DFT results

At the SCAN level, Hf2SSeSi2 [P4mm, no. 99] shows a bulk modulus B0 of 118 GPa. At the PBE+D3(BJ) level, O2SnZn [P4mm, no. 99] (under an applied pressure of 2 GPa) shows a volume per atom of 15.0 Å^3/atom. According to DFT-PBEsol, NbSi4Ti2V [Pmm2, no. 25] has a volumetric mass density of 5.142 g/cm^3, a ⟨dNN⟩ of 2.552 angstrom, a unit cell dimension a of 3.484 angstrom, a lattice constant b of 7.513 angstrom, a unit cell dimension c of 4.342 angstrom and a Nb-site bond length averaged over the 12 nearest neighbours of 2.738 angstrom. According to DFT-PBE, HfS8Sn2Zr [C2/m, no. 12] has a calculated VBM–CBM gap of 0.32 eV. According to DFT-PBEsol, F3In [R-3c, no. 167] has a volume per atom of 14.9 Å^3/atom. In the lab, it shows a volume of 15.19 Å³/atom (diffraction). According to DFT-PBEsol, Ge5SSe2Te2 [Cm, no. 8] ((001) plane strained biaxially by -1.5%) has a unit cell dimension a of 7.000 angstrom, a lattice constant b of 3.935 angstrom, a unit cell dimension c of 16.51 angstrom, a volumetric mass density of 5.949 g/cm^3, a ⟨dNN⟩ of 2.672 angstrom and a distance from germanium to the closest atom in its first coordination shell of 2.540 angstrom. At the DFT-PBEsol level, CLi6Se [P-6m2, no. 187] shows a volume per atom of 13.4 Å^3/atom. According to DFT-HSE06, Al2GaN6Sc3 [C2/m, no. 12] has a calculated VBM–CBM gap of 1.89 eV. At the DFT-PBE level, δ-WN [P-6m2] (+3.6% uniaxial strain along [1-100]) shows a unit cell dimension a of 2.942 angstrom, a unit cell dimension c of 2.879 angstrom, a volumetric mass density of 15.54 g/cm^3, a ⟨dNN⟩ of 2.202 angstrom, a distance from nitrogen to the closest atom in its first coordination shell of 2.202 angstrom and a maximum distance from N to its first-shell neighbors of 2.236 angstrom. In the lab, unstrained WN (delta, hexagonal, P-6m2) shows a = 2.893, c = 2.826 Å. In the lab, unstrained WN (hexagonal, P-6m2) shows a density of 15940 kg/m³. At the DFT-PBE level, AlGa2InP4 [Pm, no. 6] shows a unit cell dimension a of 6.518 angstrom, a lattice constant b of 3.956 angstrom, a unit cell dimension c of 6.873 angstrom, a volumetric mass density of 3.796 g/cm^3, a ⟨dNN⟩ of 2.402 angstrom and an angle between the a and c axes of the conventional cell of 90.07 deg. At the PBE+D3 level, AlAsGaN [Pc, no. 7] shows a calculated VBM–CBM gap of 0.00 eV. At the PET-OMat-S (machine-learned potential) level, β-Ag2Te ((001) plane strained biaxially by +3%) shows a volume per atom of 24.1 Å^3/atom. Experimentally, unstrained Ag2Te (P21/c) has a volume of 22.58 Å³/atom (295 K, diffraction). At the DFT-PBEsol level, Ge5C [P3m1] shows a formation enthalpy of 0.43 eV per atom. At the DFT-PBEsol level, AlInO3 [P63/mmc, no. 194] shows a unit cell dimension a of 3.256 angstrom, a unit cell dimension c of 11.91 angstrom, a volumetric mass density of 5.767 g/cm^3, a ⟨dNN⟩ of 1.940 angstrom, a distance from oxygen to the closest atom in its first coordination shell of 1.880 angstrom and a maximum distance from O to its first-shell neighbors of 1.884 angstrom. According to DFT (LDA), AlAs3GaIn [P3m1, no. 156] (remark: without LO-TO splitting) has a highest phonon wavenumber at q = 0 (without LO–TO splitting) of 361 1/cm. According to B3PW91, ordered Cd0.75Hg0.25Te [P3m1, no. 156] has a calculated VBM–CBM gap of 1.34 eV. When Cd0.75Hg0.25Te (alloy, F-43m) is measured, the optical gap is 1.15 eV (film, electrodeposited as x = 0.72, annealed at 300 C with Hg loss, optical absorption). According to Stillinger-Weber (force field), SSeTe2Zn4 [P3m1, no. 156] has an isotropic shear modulus μ (Hill approximation) of 34.07 GPa, a Hill Young's modulus EH of 90.25 GPa, a c11 of 152.9 GPa, a c12 of 75.21 GPa, a c13 of 53.02 GPa and a c33 of 116.9 GPa. According to revPBE, Cd3Zn3SeTe5 [Cm] has a hole effective mass (harmonic mean over directions) of 0.181 m_0. At the DFT-PBE level, YZnPb [Imma] shows a volume per atom of 24.6 Å^3/atom. According to PET-OMat-S (machine-learned potential), HgPbSSe [P3m1, no. 156] has a wavenumber of the lowest-lying optical phonon at the Brillouin zone centre (negative if imaginary) of 17.00 1/cm. According to mBJ, O5PbTe2 [P21/c, no. 14] has a hole effective mass (harmonic mean over directions) of 1.843 m_0. At the r2SCAN+D3(BJ) level, MoNbS4 [P-6m2, no. 187] shows a bulk modulus B0 of 58 GPa. At the PBE+D3(BJ) level, ordered Mg0.5Zn0.5Te [P3m1, no. 156] ((0001) plane strained biaxially by +2%, remaining dimensions unchanged) shows a strain energy of 6.967 meV/atom and a direction-averaged in-plane stress σip (positive for tension) of 1.782 GPa. At the CHGNet 0.3.0 (machine-learned potential) level, LaNi3 [R-3m, no. 166] ((0001) plane strained biaxially by -0.5%) shows a strain energy of 0.372 meV/atom and a direction-averaged in-plane stress σip (positive for tension) of -0.767 GPa. According to DFT-PBE, D023 ZrAl3 [I4/mmm] has a density of states within about 0.2 eV of the Fermi energy of 0.272 states/eV per atom, an isotropic shear modulus μ (Hill approximation) of 84.22 GPa, a Hill Young's modulus EH of 198.5 GPa, a c11 of 209.3 GPa, a c12 of 64.88 GPa and a c13 of 44.08 GPa. Experimentally, it has a Young's modulus of 196 GPa (tetragonal), a C11 of 208.8 GPa (295 K), a C12 of 70.5 GPa (295 K) and a C13 of 49.1 GPa (295 K). According to GW (G0W0 from PBE), ordered Rb0.5K0.5Cl [P4/mmm, no. 123] has a calculated VBM–CBM gap of 7.67 eV. According to rSCAN, a two-dimensional structure of Br2MoO2 (strained -0.5% along both in-plane axes) has a CBM depth below vacuum of 5.84 eV. At the rev-vdW-DF2 level, Mn2O5Sb2 [P-3m1, no. 164] (under an applied pressure of 3 GPa) shows a unit cell dimension a of 3.326 angstrom, a unit cell dimension c of 12.32 angstrom, a volumetric mass density of 6.095 g/cm^3, a ⟨dNN⟩ of 2.200 angstrom, a distance from antimony to the closest atom in its first coordination shell of 2.179 angstrom and a maximum distance from Sb to its first-shell neighbors of 2.179 angstrom. At the RPBE level, Zr2Ti3N5 [I4/mmm] shows a density of states within about 0.2 eV of the Fermi energy of 0.449 states/eV per atom. At the rev-vdW-DF2 level, Bi2O2S [R3m] shows a formation enthalpy of -0.90 eV per atom. At the PBE+D3(BJ) level, AlBN2 [P-3m1, no. 164] (under an applied pressure of 0.5 GPa) shows a hole effective mass (harmonic mean over directions) of 2.571 m_0. At the rev-vdW-DF2 level, PdSSe [Pca21, no. 29] (uniaxial strain ∥ [010]: -1.5%) shows a maximum distance from Pd to its first-shell neighbors of 2.482 angstrom and an average strain perpendicular to the loading direction of 0.260 %.